Crystal & Symmetry & System & Theory & Remark & Result & expt. \\
\hline
rock-salt SnP & Fm-3m & - & PBE+rVV10L & - & electronic density of states near the Fermi level (within about 0.2 eV) 0.326 states/eV per atom; average Fermi velocity 13.68 10⁵ m/s; intraband plasma frequency ω$_{p}$ (isotropic average) 8.696 eV; direction-averaged ρλ 9.098 10⁻¹⁶ Ω m² & - \\
indium nitride (InN) & - & +1.2% uniaxial strain parallel to [11$\bar{2}$0] & PBEsol on HSE06 bands with spin–orbit coupling & doubtful & μ$_{p}$ (∥ stress, 300 K) 46.65 cm²/(V s) & unstrained InN (wurtzite, P63mc): hole mobility 30 cm²/(V s) (300 K) \\
AlB$_{3}$P$_{4}$ & P$\bar{4}$3m, No. 215 & - & hybrid DFT (HSE06) & - & theoretical band-gap energy 1.75 eV & - \\
hexagonal close-packed rhenium & - & -1.2% biaxial strain parallel to (0001) & DFT-PBE & - & electronic density of states near the Fermi level (within about 0.2 eV) 0.766 states/eV per atom; average Fermi velocity 5.352 10⁵ m/s; strain energy 10.10 meV/atom; direction-averaged in-plane stress σ$_{ip}$ (positive for tension) -9.421 GPa & - \\
Ag$_{2}$TaTi & P$\bar{6}$m2, No. 187 & - & DFT-PBEsol & doubtful: the average over energy may be far from the value at the Fermi level itself, and can even change the other way & electronic density of states near the Fermi level (within about 0.2 eV) 0.959 states/eV per atom & - \\
GaIn$_{2}$P$_{3}$ & I$\bar{4}$m2, No. 119 & - & PET-OMAD-S (machine-learned potential) & - & cell volume per atom 23.6 Å³ per atom & - \\
O3-NaRhO2 & R-3m & -4.5% biaxial strain in the (0001) plane & revPBE & doubtful & reciprocal of the direction-averaged inverse hole effective mass 3.039 m_e & - \\
cubic zinc sulfide & - & - & DFT-PBEsol & - & reciprocal of the direction-averaged inverse hole effective mass 0.354 m_e; shear modulus (VRH average) 34.58 GPa; Young's modulus (Voigt–Reuss–Hill average) 90.42 GPa; C$_{11}$ 106.5 GPa; C$_{12}$ 64.23 GPa & hole mass 0.59 m_e (zincblende, 300 K), shear modulus 31.5 GPa (295 K, Voigt-Reuss-Hill average of measured elastic constants), Young's modulus 74.5 GPa (zinc blende), C11 100 GPa (sphalerite, single crystal, 298 K), C12 61.3 GPa (cubic) \\
CaPbTe2 & P4/mmm & - & DFT-PBEsol & - & cell volume per atom 32.6 Å³ per atom & - \\
zinc-blende BP & F-43m & -1.5% biaxial strain in the (111) plane & PBEsol+D3(BJ) & - & reciprocal of the direction-averaged inverse hole effective mass 0.284 m_e; strain energy 7.840 meV/atom; direction-averaged in-plane stress σ$_{ip}$ (positive for tension) -7.498 GPa & - \\
TiMoGe & P3m1 & - & DFT (r2SCAN) & - & theoretical band-gap energy 0.00 eV & - \\
LaP$_{2}$Ru$_{2}$ & I4/mmm, No. 139 & - & DFT-PBEsol & - & electronic density of states near the Fermi level (within about 0.2 eV) 0.494 states/eV per atom; intraband plasma frequency ω$_{p}$ (isotropic average) 4.465 eV; free-carrier plasma energy in the ab plane 3.729 eV; Drude plasma frequency for light polarized along c 5.657 eV; direction-averaged ρλ 13.47 10⁻¹⁶ Ω m²; in-plane ρλ product 19.51 10⁻¹⁶ Ω m² & - \\
BeS$_{2}$Zn & P3m1, No. 156 & +3% uniaxial strain parallel to [0001] & DFT-PBEsol & - & lowest optical phonon frequency at Γ (imaginary shown as negative) 110.5 1/cm; average κ$_{L}$ at room temperature 28.28 W/(m K); phonon thermal conductivity perpendicular to the c-axis at room temperature 30.19 W/(m K); c-axis lattice thermal conductivity at room temperature 24.44 W/(m K); average κ$_{L}$ at room temperature (isotopically pure) 30.29 W/(m K) & - \\
ordered Ge$_{0.5}$Si$_{0.5}$C & P$\bar{4}$m2, No. 115 & -1% uniaxial strain parallel to [001] & GFN1-xTB (tight binding) & - & cell volume per atom 11.7 Å³ per atom & - \\
gamma-CuTi-type AgZr & - & - & DFT-PBEsol & - & bulk resistivity at room temperature 14.6 μΩ·cm & - \\
beryllium (Be) & P6$_{3}$/mmc, No. 194 & at 6 GPa & DFT-PBEsol & - & bulk modulus B$_{0}$ 144 GPa & Be (P63/mmc) at ambient pressure: bulk modulus 109 GPa (298 K) \\